Mg$_{2}$ZnBN$_{3}$ (space group P6$_{3}$/mmc), -0.75% equibiaxial strain in (0001) by DFT-PBEsol -> cell volume per atom 12 Å3/atom
ordered AlTe$_{0.5}$Se$_{0.5}$ (space group P$\bar{6}$m2) by PET-OMat-S+D3(BJ) (machine-learned potential) -> cell volume per atom 27 Å3/atom
zinc-blende CuCl (space group F-43m) by PET-MAD-S 1.6 (machine-learned potential) -> modulus of rigidity (Hill average) 9.91 GPa, VRH Young's modulus 28.20 GPa, C11 67.95 GPa, C12 57.31 GPa, C44 15.02 GPa, isotropic Poisson ratio (VRH) 0.423; vs measured: shear modulus = 8.78 GPa (zincblende, Hill average from single-crystal stiffnesses, ultrasonic pulse), Young's modulus = 24.8 GPa, C11 = 45.5 GPa (cubic), C12 = 36.3 GPa (sphalerite), C44 = 15.7 GPa (cubic ZnS structure), Poisson's ratio = 0.396 (zincblende, Hill average from single-crystal stiffnesses, ultrasonic pulse)
PoPBr (space group P3m1) by PET-MAD-S 1.6+D3(BJ) (machine-learned potential) -> formation energy -0.1 eV atom⁻¹
Ag2CuAl4 (space group R-3m), on the lattice of Ni2CuAl4 by DFT (r2SCAN) -> D(E) averaged from about 0.2 eV below to about 0.2 eV above E$_{F}$ 0.147 states/eV per atom
carbon dioxide-I by HSE06+D3 (remark: doubtful) -> direction-averaged hole mass m$_{h}$ (harmonic mean) 5.114 m_0
Ru4IrPdGe2 (space group P-4m2) by hybrid DFT (HSE06) -> computed band-gap energy 0.0 eV
Sc$_{2}$TaCo (space group Imm2), -1% equibiaxial strain in (010) by DFT (r2SCAN) -> a-axis length 3.183 Å, b 4.762 Å, lattice parameter c 9.445 Å, mass density 7.652 g/cc, ⟨d$_{NN}$⟩ 2.592 Å, shortest Co nearest-neighbour distance 2.428 Å
VFeIrNi (space group Pmmm), -0.5% equibiaxial strain in (001) by DFT-PBEsol (remark: doubtful) -> D(E) averaged from about 0.2 eV below to about 0.2 eV above E$_{F}$ 0.616 states/eV per atom, ⟨v$_{F}$⟩ 3.257 10⁵ m/s, spin polarisation of the electronic states near the Fermi level -38.31 %, largest local spin magnetic moment μ$_{spin}$ 2.025 μB, ΔE vs. the undeformed cell 0.804 meV/atom, average in-plane stress (tensile positive) -1.932 GPa
CrMnO$_{2}$F$_{2}$ (space group Cmmm) by optB88-vdW+U -> largest local spin magnetic moment μ$_{spin}$ 3.863 μB
Ir5Pd (space group P4/mmm) by DFT (r2SCAN) -> mass density 20.52 g/cc, ⟨d$_{NN}$⟩ 2.698 Å, a-axis length 2.728 Å, lattice parameter c 11.61 Å, average Pd-site bond length (12 nearest neighbors) 2.761 Å
HfGa$_{12}$ (space group Fm$\bar{3}$m) by PET-OMAD-S (machine-learned potential) -> C11 29.60 GPa, C12 66.52 GPa, C44 21.20 GPa
Cu$_{2}$InBSe$_{4}$ (space group Ama2) by hybrid DFT (HSE06) -> computed band-gap energy 0.4 eV
SrZrO$_{3}$ (strontium zirconate) (space group Cmcm) by PET-OMAD-S (machine-learned potential) -> cell volume per atom 14 Å3/atom; vs measured: SrZrO3 (Pnma): volume = 13.79 Å³/atom (diffraction)
ordered W$_{0.5}$Mo$_{0.5}$S$_{0.5}$Te$_{1.25}$Se$_{0.25}$ (space group Cm), +3% equibiaxial strain in (001) by r²SCAN+D3(BJ) -> direction-averaged hole mass m$_{h}$ (harmonic mean) 1.156 m_0, ΔE vs. the undeformed cell 22.38 meV/atom, average in-plane stress (tensile positive) 4.981 GPa
RuCo3Ag (space group R3m), at 4 GPa by DFT (LDA) -> net magnetization 0.9 μB/atom
TlTaO$_{4}$ (space group P2/c) by DFT (r2SCAN) -> m$_{e}$* 0.67 m_0
Ba$_{2}$CaTcO$_{6}$ (space group I4/m) by DFT-PBEsol -> computed band-gap energy 0.0 eV
NbW$_{7}$ (space group P4/mmm), +3.6% axial strain in the [110] direction by hybrid DFT (HSE06) -> cell volume per atom 16 Å3/atom
TaWO$_{4}$ (space group Pmn2$_{1}$) by DFT-PBEsol -> D(E) averaged from about 0.4 eV below to about 0.4 eV above E$_{F}$ 0.377 states/eV per atom
ordered Hf$_{2}$In$_{0.5}$Ga$_{0.5}$C (space group R$\bar{3}$m) by hybrid DFT (HSE06) -> formation energy -0.8 eV atom⁻¹
Ta$_{2}$VCo$_{3}$ (space group P6$_{3}$/mmc) by DFT (r2SCAN) -> mass density 12.62 g/cc, ⟨d$_{NN}$⟩ 2.485 Å, a-axis length 4.865 Å, lattice parameter c 7.571 Å, average Co-site bond length (12 nearest neighbors) 2.602 Å
MgBeSnPbP$_{4}$ (space group Ama2) by PET-OMAD-S+D3(BJ) (machine-learned potential) -> formation energy -0.1 eV atom⁻¹
Kr (krypton) (space group Fm$\bar{3}$m), at 6 GPa by r²SCAN+D3(BJ) -> cell volume per atom 30 Å3/atom
Ca$_{2}$PdZn$_{2}$ (space group Immm) by PET-OMat-S (machine-learned potential) -> modulus of rigidity (Hill average) 19.72 GPa, VRH Young's modulus 52.15 GPa, isotropic Poisson ratio (VRH) 0.322, longitudinal sound velocity v$_{l}$ (polycrystalline) 4.007 km/s, transverse acoustic velocity v$_{T}$ in polycrystalline form 2.054 km/s, θ$_{D}$ from the mean sound velocity 242.5 K
MnFe5Tl4 (space group P4/mmm) by hybrid DFT (HSE06) (remark: doubtful: the cell isn't fully relaxed) -> D(E) averaged from about 0.2 eV below to about 0.2 eV above E$_{F}$ 0.432 states/eV per atom, spin polarisation of the electronic states near the Fermi level -26.17 %, largest local spin magnetic moment μ$_{spin}$ 3.950 μB
SiSSe (space group P2$_{1}$/c), +1% axial strain in the [001] direction by HSE06+D3 -> largest S–ligand distance in the first coordination shell 2.133 Å, average transverse strain -0.238 %
C$_{4}$H$_{10}$Se (space group P1), +1.5% equibiaxial strain in (010) by HSE06+D3 -> m$_{e}$* 1.04 m_0
Bi$_{2}$TeO$_{6}$ (space group Cmce), +1% axial strain in the [010] direction by hybrid DFT (HSE06) -> computed band-gap energy 2.8 eV
Ca$_{4}$ZnCu$_{5}$Ga$_{2}$ (space group Amm2) by PET-OMAD-S (machine-learned potential) -> incompressibility 63 GPa
Ti$_{2}$Si$_{3}$C$_{5}$ (space group I$\bar{4}$m2) by DFT-PBEsol -> cell volume per atom 11 Å3/atom
Y2Ru2O7 (space group Fd-3m), -2% biaxial strain in the (001) plane by DFT (r2SCAN) -> cell volume per atom 12 Å3/atom